Simulation summary

The (110) surface of HfSnS3Se (Imm2) (15.6 Å film) was studied in r2SCAN+SOC (remark: doubtful: it includes the strain energy of another functional's geometry), where its γ_surf equals 0.4 J m-2.
Experimentally, undoped Cu3V2O8 (P-1) has a band gap of 2.18 eV (powder, diffuse reflectance). Substitutional Br on the O site (Br_O) (site 2 of 4) in mcbirneyite (Cu3V2O8) (on 1 of 16 sublattice sites) was studied in B3LYP (remark: doubtful), where its computed largest gap near EF equals 1.187 eV.